DFT results

formula	symmetry	method	cell volume per atom [Å³/atom]	experiment
Sr2BeSiH2	P63/mmc	r²SCAN+rVV10	19	-
Li4BrCl3	Pm-3m	r²SCAN	18	-
Na2ThBr4Cl2	P42/mnm	r²SCAN	33	-
CeB2C2	P4/mbm	r²SCAN	11	volume 11.22 Å³/atom (diffraction)
Ca4Fe5Ni6	P-62m	r²SCAN	17	-
GdGe26Si26Bi	R3m	r²SCAN	22	-
K2Ca2YCu4Sn4	R-3m	r²SCAN+rVV10	28	-
Cu9O4	R-3m	r²SCAN	12	-